Calculations on gamma-germanium nitride in Fd-3m, cubic with PET-OMat-S (machine-learned potential) yield a theoretical Vickers hardness (H_v, empirical model) of 24.04 GPa, a longitudinal acoustic velocity (polycrystalline average) of 8.152 km s⁻¹, a polycrystalline shear wave velocity of 5.008 km s⁻¹ and a Debye temperature derived from elastic moduli of 757.8 K. Measurements on Ge3N4 (Fd-3m) find a Vickers hardness of 28 GPa (γ, spinel). With SevenNet-l3i5 (machine-learned potential), we obtain for CoNiSi2 in Pmn2_1, orthorhombic (+3.38% shear strain between [001] and [010]) (remark: doubtful: it relaxed to a cell whose proportions differ from the given one's by over 8%) an E(ε) − E(0) of 2.687 meV per atom and a shear stress τ of 2.209 GPa. Calculations on a sheet of YCl (+2.4% biaxial strain in its plane) with GGA-PBEsol yield a WF of 4.58 eV. With r²SCAN, we obtain for TaNbAs2 in Imm2, orthorhombic (+0.5% biaxial strain in the (001) plane) (remark: without LO-TO splitting) a highest phonon wavenumber at q = 0 (without LO–TO splitting) of 263 1/cm. With GGA-PBEsol, we obtain for HfNiGeSi in Pm (+1.2% biaxial strain in the (001) plane) a cell volume per atom of 15.5 Å³/atom. With GGA-PBE, we obtain for alpha-sodium aluminate (+1.2% biaxial strain in the (0001) plane) a cell volume per atom of 10.0 Å³/atom. With LDA, we obtain for B1 zirconium carbide a density of electronic states g(E) within roughly 0.2 eV on either side of the Fermi level of 0.157 states/eV per atom and a ⟨v_F⟩ of 5.548 10⁵ m/s. Calculations on monoclinic gallium(III) selenide (-2.25% biaxial strain in the (001) plane) with HSE06@PBE yield a theoretical E_gap of 2.02 eV. As measured, unstrained Ga2Se3 (β, Cc) has a band gap of 1.98 eV (300 K, indirect, optical absorption). With MS2, we obtain for Sb2OTe2 in P4/nmm, tetragonal (remark: doubtful) a density of electronic states g(E) within roughly 0.2 eV on either side of the Fermi level of 0.072 states/eV per atom. With GGA-PBEsol, we obtain for PZT 50/50 in P4mm, tetragonal (-3% biaxial strain in the (001) plane) a cell volume per atom of 13.6 Å³/atom. With SevenNet-l3i5 (machine-learned potential), we obtain for Mg3SeTe2 in P6_3mc, hexagonal a cell volume per atom of 31.8 Å³/atom. With r²SCAN, we obtain for Pb2Ti2P3Cl3 in P-6m2 a formation energy of -0.74 eV atom⁻¹. With GGA-PBE, we obtain for Co2Pd2SiGe in Pm a total magnetic moment per atom of 0.19 Bohr magnetons per atom. With vdW-DF-C09, we obtain for TaSnPt2Te8 in P2/m, monoclinic a cell volume per atom of 27.6 Å³/atom. Calculations on Ru5Rh in Pmm2, orthorhombic with GGA-PBEsol yield a density of electronic states g(E) within roughly 0.4 eV on either side of the Fermi level of 0.914 states/eV per atom. With optB88-vdW, we obtain for Sr2HfRuO6 in P4/mmm, tetragonal (+3% biaxial strain in the (110) plane, other dimensions held) a total magnetic moment per atom of 0.20 Bohr magnetons per atom. Calculations on InGaNAs in R3m, rhombohedral with PET-OMat-S (machine-learned potential) yield a frequency of the lowest Γ-point optical mode (negative values denote imaginary frequencies) of 54.61 1/cm. With rVV10, we obtain for Ge2V2Te5 in P-3m1, trigonal a total magnetic moment per atom of 0.45 Bohr magnetons per atom. Calculations on a two-dimensional structure of BiInSe3 (-0.8% biaxial strain in its plane) with GGA-PBE (remark: doubtful) yield an electron affinity (EA) of 4.96 eV. Calculations on Pb2SnSeTe2 in P-3m1, trigonal with GGA-PBE (remark: doubtful) yield a directional harmonic mean hole mass ⟨1/m_h*⟩⁻¹ of 0.109 m0. Calculations on PbZrO2Se in P4mm, tetragonal (+2% biaxial strain in the (100) plane) with PBE0@PBE yield a theoretical minimum direct band gap of 3.820 eV. Calculations on wurtzite gallium phosphide in P6_3mc, hexagonal (+1.5% uniaxial strain along [1-100], other dimensions held) with PET-OMAD-S (machine-learned potential) yield an E(ε) − E(0) of 1.968 meV per atom and a uniaxial stress (+ tensile, − compressive) of 2.056 GPa. With GGA-PBEsol, we obtain for SrCaSn2O6 in Fm-3m (remark: doubtful) a directional harmonic mean hole mass ⟨1/m_h*⟩⁻¹ of 0.983 m0. Calculations on Ga3AlN2As2 in P3m1, trigonal (at 7.5 GPa) with GGA-PBE yield a density of electronic states g(E) within roughly 0.2 eV on either side of the Fermi level of 0.136 states/eV per atom. With revPBE, we obtain for wurtzite zinc telluride a theoretical minimum direct band gap of 1.091 eV. When ZnTe (P63mc) is measured, the band gap is 2.3 eV (nanostructure, micro-photoluminescence of single nanowires at room temperature). With PET-MAD-S 1.6 (machine-learned potential), we obtain for In2Ga4PAs5 in Pm, monoclinic (+2.4% biaxial strain in the (001) plane, other dimensions held) an E(ε) − E(0) of 12.70 meV per atom and a mean in-plane stress (negative in compression) of 3.334 GPa. Calculations on Fe12Ni11C6 in Fm-3m with GGA-PBE yield a cell volume per atom of 9.7 Å³/atom. With GGA-PBEsol, we obtain for Pb2HfTiO6 in P4mm, tetragonal a cell parameter a of 5.624 Å, a unit-cell parameter c of 4.192 Å, a ρ of 9.228 g/cm³, an average nearest-neighbour interatomic distance of 2.041 Å, a d_min(Ti–first shell) of 1.761 Å and a longest Ti bond length in the first coordination shell of 1.962 Å. With mBJ, we obtain for cubic calcium titanate (remark: doubtful) a directional harmonic mean hole mass ⟨1/m_h*⟩⁻¹ of 1.348 m0. With r²SCAN, we obtain for Ru2GeSi in P2_1, monoclinic (+0.75% uniaxial strain along [010]) a cell volume per atom of 13.7 Å³/atom. Calculations on Ba3SrNb2O9 in P-3m1, trigonal (+2.25% shear strain between [1-100] and [11-20]) with GGA-PBE yield an E(ε) − E(0) of 1.508 meV per atom and a shear stress τ of 1.322 GPa. With r2SCAN+D3(BJ), we obtain for Sc2InN3 in P-3m1, trigonal (+3% biaxial strain in the (0001) plane, other dimensions held) an E(ε) − E(0) of 32.75 meV per atom and a mean in-plane stress (negative in compression) of 14.05 GPa.